Compound; Space group; measured; Method; MLIP-relaxed volume (no DFT relaxation) [Å³/atom]; E_f (MLIP energy and geometry, not DFT-relaxed) [eV per atom]; Machine-learned force field energy above the hull of competing phases (MLFF-optimised geometry, not optimised by DFT) [meV/atom]
AlCoBiLaO₆; R3; -; a learned potential, on a structure that the potential relaxed and DFT didn't; 10.79; -2.454; 55
MgNb₂N₄ (magnesium niobium nitride); I4̄; -; a learned potential, on a structure that the potential relaxed and DFT didn't; 15.30; -0.711; 335
LiCuCoF₆ (lithium copper cobalt fluoride); P321; -; a learned potential, on a structure that the potential relaxed and DFT didn't; 10.65; -2.247; 23
BaGe₆ (barium germanide); Im3̄m; BaGe6 (Cmcm): volume = 22.73 Å³/atom (293 K, diffraction); a learned potential, on a structure that the potential relaxed and DFT didn't; 25.07; -0.075; 175
MnAs₂Se₄; R3̄m; -; a learned potential, on a structure that the potential relaxed and DFT didn't; 22.04; -0.331; 42
Li₃CrN₃ (lithium chromium nitride); Cc; -; a learned potential, on a structure that the potential relaxed and DFT didn't; 10.57; -0.492; 125
vanadium oxytrifluoride (VOF₃); I4mm; VOF3 (P21/c): volume = 13.02 Å³/atom (183 K, diffraction); a learned potential, on a structure that the potential relaxed and DFT didn't; 11.45; -2.486; 183
barium cobaltite (BaCoO₃); Pnma; BaCoO3 (P-6m2): volume = 13.11 Å³/atom (diffraction); a learned potential, on a structure that the potential relaxed and DFT didn't; 16.50; -1.823; 219
Y-Tl compound Y₃Tl₂; P4/mbm; -; a learned potential, on a structure that the potential relaxed and DFT didn't; 28.11; -0.491; 42
LiBe₃NbN₄ (lithium beryllium niobium nitride); R3m; -; a learned potential, on a structure that the potential relaxed and DFT didn't; 9.64; -0.876; 251
Li₂MnSn₂O₆ (lithium manganese tin oxide); P2₁/c; -; a learned potential, on a structure that the potential relaxed and DFT didn't; 11.39; -2.080; 35
Li-Cu-Ga compound LiCu₂Ga; Fm3̄m; -; a learned potential, on a structure that the potential relaxed and DFT didn't; 12.52; -0.203; -8
Li4SbO5; P-1; -; a learned potential, on a structure that the potential relaxed and DFT didn't; 9.28; -1.968; 63
Na₈P₂O₉; R3̄; -; a learned potential, on a structure that the potential relaxed and DFT didn't; 14.02; -2.213; 98
Ni₈VS₈ (nickel vanadium sulfide); Fm3̄m; -; a learned potential, on a structure that the potential relaxed and DFT didn't; 14.50; -0.544; 8
MgNiSi (magnesium nickel silicide); Cmcm; -; a learned potential, on a structure that the potential relaxed and DFT didn't; 13.44; -0.401; 15
K2Tl2Al3F13; P21/m; -; a learned potential, on a structure that the potential relaxed and DFT didn't; 15.08; -3.355; 14
Li4Cu7Si5; P-43m; -; a learned potential, on a structure that the potential relaxed and DFT didn't; 12.03; -0.107; 73
Li₂MgCr₂O₈ (lithium magnesium chromium oxide); C2/m; -; a learned potential, on a structure that the potential relaxed and DFT didn't; 10.73; -2.099; 25
Sc₂P₃ (scandium phosphide); P2₁/c; -; a learned potential, on a structure that the potential relaxed and DFT didn't; 17.84; -1.072; 236
Ca₃SiCl₂; Pnma; -; a learned potential, on a structure that the potential relaxed and DFT didn't; 27.36; -1.496; 134
Sr2CoRuO6; Cmc21; -; a learned potential, on a structure that the potential relaxed and DFT didn't; 11.94; -2.045; 4
CaLi₂C₂O₆; P3̄; -; a learned potential, on a structure that the potential relaxed and DFT didn't; 11.51; -2.249; 65
Sm₂VRh₃Si₄ (samarium vanadium rhodium silicide); C222; -; a learned potential, on a structure that the potential relaxed and DFT didn't; 16.63; -0.943; 52
PbGeO3; R-3; PbGeO3 (P2/c): volume = 15.95 Å³/atom (diffraction); a learned potential, on a structure that the potential relaxed and DFT didn't; 15.03; -1.688; -17
Mn2CoAs2; Ibam; -; a learned potential, on a structure that the potential relaxed and DFT didn't; 15.75; -0.317; 53
Na₃Mn₅O₁₂ (sodium manganese oxide); R3m; -; a learned potential, on a structure that the potential relaxed and DFT didn't; 13.93; -1.669; 224
Mg-Ru-Sn compound MgRu₂Sn; Fm3̄m; -; a learned potential, on a structure that the potential relaxed and DFT didn't; 15.36; -0.158; 9
LaSbAs; C2/m; -; a learned potential, on a structure that the potential relaxed and DFT didn't; 26.41; -1.140; 33
MgTcGe₂ (magnesium technetium germanide); Cmcm; -; a learned potential, on a structure that the potential relaxed and DFT didn't; 16.34; -0.202; 93
ZrICl; Pnma; -; a learned potential, on a structure that the potential relaxed and DFT didn't; 26.91; -1.458; 28
Li3BO3; Cc; Li3BO3 (P21/c): volume = 8.74 Å³/atom (diffraction); a learned potential, on a structure that the potential relaxed and DFT didn't; 8.35; -2.457; 82